DFT results

| formula | space group | system | theory | calculated lowest direct bandgap [eV] | experimental value |
|---|---|---|---|---|---|
| GeSi2 | P3m1 | uniaxially strained by +2% along [0001], zero transverse strain | DFT-r2SCAN | 1.566 | - |
| Mg4GeSnO8 | P2/m | - | DFT-r2SCAN | 3.934 | - |
| Mg3Zn2CdS3Se3 | P31m | - | HSE06@PBE | 2.826 | - |
| BN | P-6m2 | uniaxial strain ∥ [11-20]: -1.5% | HSE06@PBE | 5.873 | BN (hexagonal (h-BN), P63/mmc): smallest direct gap = 6.45 eV (film, doped, 300 K, photocurrent excitation spectroscopy) |
| ordered Ge1.5Si1.5N4 | R-3m | uniaxial strain ∥ [0001]: -2.4% | HSE06@PBE | 3.962 | - |
| SnGeTi2O8 | P3 | at 6 GPa | PBEsol+U | 3.701 | - |
| Na6AsPO8 | P23 | - | RPBE | 3.806 | - |
| GaInO3 | R3c | - | GW (G0W0 from PBE) | 3.175 | GaInO3 (β-Ga2O3 type, C2/m): band gap = 3.3 eV (approximate) |
| Sr2ZrPbO6 | Amm2 | on the lattice of Sr2ZrTiO6 | DFT-PBEsol | 2.290 | - |
| ordered Cd0.5Zn0.5SnO3 | R3 | -2.4% (0001) biaxial strain | DFT (LDA) | 1.213 | - |
| NbWReS6 | - | nanosheet, in-plane uniaxial ε = +0.5%, ⊥ shortest lattice translation | HSE06@PBE | 1.877 | - |
| wurtzite InP | P63mc | -1% biaxial strain in the (0001) plane | DFT-PBEsol | 0.672 | InP (P63mc): band gap = 1.42 eV (nanostructure, 300 K, photoluminescence) |
| double perovskite MgBa2TeO6 | - | at the lattice parameters of MgPb2TeO6 | HSE06@PBE | 3.857 | - |
| Mg4H2O5 | P-3m1 | uniaxial strain ∥ [1-100]: +0.5% | HSE06@PBE | 6.123 | - |
| LiInO2 | P41212 | - | DFT-HSE06 | 3.266 | - |
| tetragonal BaTiO3 | P4mm | +1% (001) biaxial strain | DFT-r2SCAN | 2.653 | unstrained BaTiO3 (P4mm): smallest direct gap = 3.05 eV (298 K, optical absorption) |
| LuVN2F2 | P-4m2 | - | revTPSS | 0.583 | - |
| half-Heusler HfNiSi | - | uniaxial strain ∥ [001]: +2.25% | RPBE | 1.177 | - |
| Mg2ZnO3 | I4/mmm | +0.8% biaxial strain in the (001) plane | DFT (LDA) | 3.294 | - |
| BaPbHf2O6 | Pm | - | DFT-PBEsol | 3.907 | - |
| ordered Ba0.5Sr0.5ZrO3 | Amm2 | -1.5% (100) biaxial strain | HSE06@PBE | 5.391 | - |
| ScNbO4 | Cmmm | +6.75% shear strain between [001] and [100] | DFT-HSE06 | 3.525 | unstrained ScNbO4 (monoclinic wolframite-type, P2/c): band gap = 4.8 eV (powder, UV-vis diffuse reflectance) |
| Y6ScInN8 | C2/m | +1% biaxial strain in the (001) plane | DFT-PBEsol | 0.649 | - |
| LuScTa2O8 | P2 | - | DFT-r2SCAN | 4.605 | - |